triclinic In12C2P3N [P1] by r2SCAN meta-GGA => volume 20.6 A^3/atom
trigonal InB3N4 [P3m1] by r2SCAN meta-GGA => volume 8.0 A^3/atom
TiMo2Si3Ge3 [C2] by HSE06 hybrid DFT => volume 14.2 A^3/atom
MgZr2N [R3m] by r2SCAN meta-GGA => volume 18.2 A^3/atom
monoclinic BaCaNi [P2_1/m] by PET-OMat-S (machine-learned potential) => volume 35.1 A^3/atom
monoclinic Zr8N3O2 [C2/m] by r2SCAN meta-GGA => volume 14.8 A^3/atom
tetragonal CrMo5Ge2 [P-4m2] by DFT (PBEsol) => volume 14.3 A^3/atom
Gd2Pd4Si3Ge [Amm2] by HISS => volume 17.4 A^3/atom
In2Al2As2PSb [Cm] by r2SCAN meta-GGA => volume 26.3 A^3/atom
monoclinic BaSrCa4O6 [C2/m] by rigid-ion Morse (force field) => volume 15.1 A^3/atom
tetragonal Li2PbGeSe4 [I-42m] by DFT (PBEsol) => volume 23.2 A^3/atom
trigonal CdI2 [P-3m1] by r2SCAN+D3(BJ) => volume 36.2 A^3/atom; vs lab value: volume = 35.47 Å³/atom (diffraction)
Fe7Pt6 [R-3m] by DFT (PBEsol) => volume 13.0 A^3/atom
monoclinic BiS2 [C2/m] by rev-vdW-DF2 => volume 23.9 A^3/atom
monoclinic La2Co5IrRh4 [C2/m] by MACE-MPA-0 (machine-learned potential) => volume 16.3 A^3/atom
tetragonal Sr2PbSnO [P4/mmm] by r2SCAN meta-GGA => volume 26.5 A^3/atom
orthorhombic Cd3SnS2Te2 [Pmm2] by PET-OMat-S (machine-learned potential) => volume 25.7 A^3/atom
tetragonal Nb2RhCo2 [P4/mbm] by SevenNet-0 (machine-learned potential) => volume 14.4 A^3/atom
BaAuZn2Si [I4mm] by PET-OMat-S (machine-learned potential) => volume 22.1 A^3/atom
monoclinic Li2CdSiSe2STe [Cm] by DFT (PBEsol) => volume 23.9 A^3/atom
rhombohedral InNiO3 [R3c] by DFT (PBEsol) => volume 10.4 A^3/atom
BaGaAlSeS3 [Aem2] by r2SCAN meta-GGA => volume 26.8 A^3/atom
Ti3Rh3Pt3Cu2Pd [P-1] by PET-OMat-S (machine-learned potential) => volume 14.4 A^3/atom
orthorhombic ordered Zr1.5Ti0.5TaGe2 [Amm2] by optB88-vdW => volume 18.2 A^3/atom